Task: estimate the DFT-PBEsol result for orthorhombic CoAuSn8 in C222 (-1% uniaxial strain parallel to [100]).
Answer: lattice parameter a 6.344 Å, b 11.35 Å, unit-cell parameter c 6.407 Å, crystal density 8.678 g/cm^3, mean nearest-neighbour (NN) spacing 2.682 Å and shortest center-to-vertex distance in the Sn coordination polyhedron 2.653 Å

Task: estimate the DFT (LDA) result for L11 NiCu (-1.6% uniaxial strain parallel to [1-100]).
Answer: lattice parameter a 2.417 Å, unit-cell parameter c 12.09 Å, crystal density 9.848 g/cm^3, mean nearest-neighbour (NN) spacing 2.417 Å, shortest center-to-vertex distance in the Cu coordination polyhedron 2.417 Å and largest Cu–ligand distance in the first coordination shell 2.461 Å

Q: What does DFT-PBEsol give for orthorhombic Nb3WO8 in Immm (-1% uniaxial strain parallel to [010])?
A: The lattice parameter a is 5.689 Å, the b is 6.897 Å, the unit-cell parameter c is 6.984 Å, the crystal density is 7.156 g/cm^3, the mean nearest-neighbour (NN) spacing is 1.992 Å and the shortest center-to-vertex distance in the Nb coordination polyhedron is 1.980 Å.

Task: estimate the DFT (r2SCAN) result for monoclinic InGa3Al4N8 in Cm (+1% uniaxial strain parallel to [001]).
Answer: lattice parameter a 21.36 Å, b 3.174 Å, unit-cell parameter c 5.597 Å, crystal density 4.934 g/cm^3, mean nearest-neighbour (NN) spacing 1.915 Å and shortest center-to-vertex distance in the N coordination polyhedron 1.832 Å

Q: What does DFT-PBEsol give for Ta6CN5 in P2/m (at 1.5 GPa)?
A: The lattice parameter a is 5.360 Å, the b is 3.110 Å, the unit-cell parameter c is 7.568 Å, the crystal density is 15.37 g/cm^3, the mean nearest-neighbour (NN) spacing is 2.171 Å and the shortest center-to-vertex distance in the N coordination polyhedron is 2.175 Å.

Task: estimate the DFT-PBEsol result for cubic BePr3PSe4 in P-43m.
Answer: lattice parameter a 6.196 Å, crystal density 5.435 g/cm^3 and mean nearest-neighbour (NN) spacing 2.514 Å

Q: What does DFT-PBEsol give for orthorhombic CoNiCu2 in Pmmm?
A: The lattice parameter a is 2.451 Å, the b is 3.599 Å, the unit-cell parameter c is 4.927 Å, the crystal density is 9.349 g/cm^3 and the mean nearest-neighbour (NN) spacing is 2.451 Å.

Task: estimate the DFT (LDA) result for orthorhombic Ru2AsS in Pmm2 (at 10 GPa).
Answer: lattice parameter a 2.825 Å, b 3.506 Å, unit-cell parameter c 5.625 Å, crystal density 9.213 g/cm^3, mean nearest-neighbour (NN) spacing 2.350 Å and shortest center-to-vertex distance in the Ru coordination polyhedron 2.278 Å

Task: estimate the DFT-PBEsol result for orthorhombic SiGe in Imm2 (biaxial ε∥ = -0.5%, (010) plane).
Answer: lattice parameter a 3.902 Å, b 3.934 Å, unit-cell parameter c 27.49 Å, crystal density 3.964 g/cm^3, mean nearest-neighbour (NN) spacing 2.384 Å and shortest center-to-vertex distance in the Si coordination polyhedron 2.357 Å

Q: What does PBE+D3(BJ) give for CuSn2Zn3O6 in Pmm2 (at 6 GPa)?
A: The lattice parameter a is 3.208 Å, the b is 10.60 Å, the unit-cell parameter c is 4.386 Å, the crystal density is 6.604 g/cm^3 and the mean nearest-neighbour (NN) spacing is 1.976 Å.

Q: What does DFT-PBEsol give for orthorhombic Mn2Fe2PtNi3 in Amm2?
A: The lattice parameter a is 2.630 Å, the b is 13.96 Å, the unit-cell parameter c is 5.160 Å, the crystal density is 10.39 g/cm^3, the mean nearest-neighbour (NN) spacing is 2.495 Å and the shortest center-to-vertex distance in the Mn coordination polyhedron is 2.486 Å.

Task: estimate the DFT-PBE result for monoclinic Ge3Si13 in Pm (biaxial ε∥ = +1.5%, (001) plane).
Answer: lattice parameter a 6.865 Å, b 3.967 Å, unit-cell parameter c 12.89 Å, crystal density 2.802 g/cm^3, mean nearest-neighbour (NN) spacing 2.388 Å and shortest center-to-vertex distance in the Ge coordination polyhedron 2.426 Å

Q: What does DFT-PBEsol give for monoclinic Ge6TeSe5 in Cm (-1.2% uniaxial strain parallel to [001])?
A: The lattice parameter a is 7.066 Å, the b is 11.91 Å, the unit-cell parameter c is 6.774 Å, the crystal density is 5.907 g/cm^3, the mean nearest-neighbour (NN) spacing is 2.660 Å and the shortest center-to-vertex distance in the Te coordination polyhedron is 2.805 Å.

Q: What does PBE+D3(BJ) give for I-AuBr in I41/amd?
A: The lattice parameter a is 7.008 Å, the unit-cell parameter c is 9.088 Å, the crystal density is 8.240 g/cm^3, the mean nearest-neighbour (NN) spacing is 2.438 Å, the shortest center-to-vertex distance in the Br coordination polyhedron is 2.438 Å and the largest Br–ligand distance in the first coordination shell is 2.438 Å.
In the lab, it shows a = 6.94, c = 9.252 Å (diffraction). In the lab, AuBr (phase not stated) shows a density of 7.9 g/cm³.

Q: What does DFT (r2SCAN) give for orthorhombic ZrNbN2 in Imma?
A: The lattice parameter a is 6.369 Å, the b is 8.993 Å, the unit-cell parameter c is 6.354 Å, the crystal density is 7.744 g/cm^3 and the mean nearest-neighbour (NN) spacing is 2.243 Å.

Task: estimate the DFT-PBE result for monoclinic PtNi3GeSi3 in Pm (biaxial ε∥ = +1%, (010) plane).
Answer: lattice parameter a 5.396 Å, b 3.405 Å, unit-cell parameter c 5.895 Å, crystal density 8.097 g/cm^3, mean nearest-neighbour (NN) spacing 2.350 Å and shortest center-to-vertex distance in the Pt coordination polyhedron 2.391 Å